Simulation summary

We ran r2SCAN on the Ca-Rh compound Ca2Rh in Fm-3m and found that its volume is 27 A^3/atom. When KGaSbH in P3m1 (temperature: 300, bands: hse06, carriers: electrons, doping: 19) is calculated with AMSET (r2SCAN's bands fitted to HSE06's, with spin-orbit coupling), the S (AMSET, ne = 10¹⁹ cm⁻³, T = 300 K) is -92 μV K⁻¹, the (S²σ)_max (n-type, T = 300 K, AMSET) is 7.5 μW/(cm K²) and the peak n-type ZT at room temperature with an assumed lattice thermal conductivity is 0.19. We ran r2SCAN+rVV10 on actinium chloride (AcCl3) in P6_3/m and found that its highest Γ-point phonon frequency without LO–TO splitting is 247 cm-1, its position of the strongest Raman peak between 120 and 400 cm⁻¹ is 199 cm-1, its differential Raman cross-section per unit volume of the most intense peak between 120 and 400 cm⁻¹ is 52.0 10⁻⁹ per cm and steradian, its combined scattering efficiency of all Raman peaks from 120 to 400 cm⁻¹ (longitudinal optical phonons omitted) is 160.2 10⁻⁹ per cm and steradian and its integrated intensity of the strongest Raman peak between 120 and 400 cm⁻¹ relative to the whole spectrum is 30 %. We ran r2SCAN on barium zinc oxide (Ba3ZnO4) in R3m (remark: without LO-TO splitting) and found that its highest optical phonon frequency at Γ is 532 cm-1. We ran HSE06 on potassium nickel fluoride (K2NiF6) in Fm-3m and found that its calculated bandgap is 4.6 eV. When Lu2Mo3O12 in Pbcn is calculated with r2SCAN, the volume is 20 A^3/atom. When titanium telluride (TiTe) in P6_3/mmc is calculated with r2SCAN+rVV10, the net magnetic moment μ is 0.0 Bohr magnetons per atom. When CoRh(BO3)2 in R-3 is calculated with r2SCAN, the calculated smallest direct gap is 1.39 eV. When BiCuSCl2 in Cmcm is calculated with HSE06, the formation energy from the elements is -0.7 eV/atom. We ran rev-vdW-DF2 on SbF3 in Ama2 and found that its net magnetic moment μ is 0.0 Bohr magnetons per atom. When AgMo6S8 Chevrel phase is calculated with r2SCAN+rVV10, the formation energy from the elements is -0.8 eV/atom. We ran r2SCAN+D3 on L-Mg2NF and found that its volume is 11 A^3/atom. In the lab, it shows a volume of 11.00 Å³/atom (diffraction). When Na7Te2F3 in P4/mmm is calculated with r2SCAN, the shear modulus G is 22 GPa and the Young's modulus of elasticity is 55 GPa. We ran HSE06 on Ba2UO2Cl2F4 in C2/m and found that its calculated bandgap is 2.9 eV. We ran r2SCAN on Rb2Na2BeP2 in R-3m and found that its crystallographic density Dx is 2.27 g/cm³, its energy relative to competing phases is 51 meV atom⁻¹ and its E_coh per atom is 2.49 eV/atom. When bismuth aluminum sulfide (BiAl2S4) in P4/nnc is calculated with HSE06, the calculated bandgap is 3.4 eV.